Calculated properties

Crystal	Symmetry	System	Theory	Remark	Calculated minimum direct energy gap [eV]	measured
monoclinic ordered Sn0.5Ge0.5Te	Cm	+2.4% [001]/[010] shear strain	DFT-LDA	-	0.341	-
monoclinic ordered CdS0.25Se0.25Te0.5	Pm	-	r2SCAN meta-GGA	-	0.606	-
demicheleite-(Br) (BiSBr)	-	-	DFT-LDA	-	1.806	BiSBr (Pnma): smallest direct gap = 2.03 eV (film, photothermal deflection spectroscopy)
PbCl2-type BaCl2	-	-	HSE06@PBE	-	6.358	-
tetragonal Li2PtF6	P42/mnm	(001) biaxial strain, ε = +1%	HSE06@PBE	-	4.729	-
GeSe	-	two-dimensional (2D) nanosheet, biaxially strained in plane by +3%	DFT (PBEsol)	-	1.315	-
tetragonal RbSnBr2I	P4/mmm	-	MS2	-	0.327	-
NaNbO2S	P4/mmm	at 15 GPa	SCAN	-	1.250	-
InGaP2	Cm	at 1 GPa	r2SCAN meta-GGA	-	1.646	InGaP2 (alloy, F-43m) at ambient pressure: band gap = 1.9 eV (295 K)
In2AlPAs2	I-4m2	-	HSE06+D3(BJ)	-	1.249	-
tetragonal PbCaSn2O6	P4/mmm	-	HSE06@PBE	-	3.400	-
rhombohedral Al2O3	R3m	(0001) biaxial strain, ε = +1.5%	DFT (PBEsol)	-	3.798	unstrained Al2O3 (α, R-3c): band gap = 8.8 eV (300 K)
Ba3ZrHf2O9	Cmmm	-	LDA+U	-	3.493	-
trigonal ordered SnS1.5Se0.5	P3m1	(0001) biaxial strain, ε = -3.6%	HSE06@PBE	-	1.699	-
monoclinic ordered RuGe0.5Si0.5	P21	uniaxial strain ε = +1.5% along [100]	GW (G0W0 from PBEsol)	doubtful: the step to a band edge, which was taken from another method's bands, may not hold here	0.339	unstrained RuGe0.5Si0.5 (alloy, P213): band gap = 0.2 eV (electrical transport)
SnGeSi4	Imm2	+1.5% biaxial strain in the (001) plane	DFT (PBEsol)	-	0.188	-
VFeBi	F-43m	-	GW (G0W0 from PBE)	-	0.929	-
monoclinic ordered Hf0.5Ti0.5O2	Pc	-	GW (G0W0 from PBE)	-	4.903	-
BiSbS3	-	two-dimensional (2D) nanosheet	DFT (PBE)	-	1.588	-
monoclinic ordered W0.25Mo0.75S1.25Se0.75	Pm	-	GW (G0W0 from PBE)	-	1.597	-
cassiterite (SnO2)	-	(001) biaxial strain, ε = +2%	GW (G0W0 from PBE)	-	1.609	unstrained SnO2 (tetragonal, P42/mnm): band gap = 3.6 eV
LiF	Fm-3m	at 2.5 GPa	GW (G0W0 from PBE)	-	14.05	LiF (NaCl structure, Fm-3m) at ambient pressure: band gap = 13.6 eV
rhombohedral ScAlO3	R32	(10-10) biaxial strain, ε = +1.5%	LAK	-	5.205	-
monoclinic SbVBr8	P2	(010) biaxial strain, ε = -4.5%	DFT-LDA	-	0.167	-
chalcopyrite CdSiP2	-	fixed CdSiAs2 cell	DFT (PBEsol)	-	1.060	unstrained CdSiP2 (I-42d): smallest direct gap = 2.71 eV (300 K, reflectance spectra)
cubic ordered Mg0.5Zn0.5Sc2O4	F-43m	uniaxial strain ε = -1.2% along [001]	GLLB-SC	-	6.537	-
trigonal ordered Ga0.75Al0.25P	P3m1	uniaxial strain ε = -2% along [0001]	GW (G0W0 from PBEsol)	-	2.122	-
BaMg2Bi2	P-3m1	-	PW91	-	0.526	-
rhombohedral Li7TaO6	R3	uniaxial strain ε = -1.5% along [0001]	HSE06@PBE	-	6.743	-
Hf2TiSnS8	-	two-dimensional (2D) nanosheet, biaxially strained in plane by +3.2%	WC	-	0.829	-
ordered WSe1.5S0.5	-	two-dimensional (2D) nanosheet	r2SCAN meta-GGA	-	1.700	-
hexagonal ordered W0.5Mo0.5SeTe	P-6m2	ε_biax = +2.4% in the (0001) plane, all other strains zero	DFT (PBE)	-	0.529	-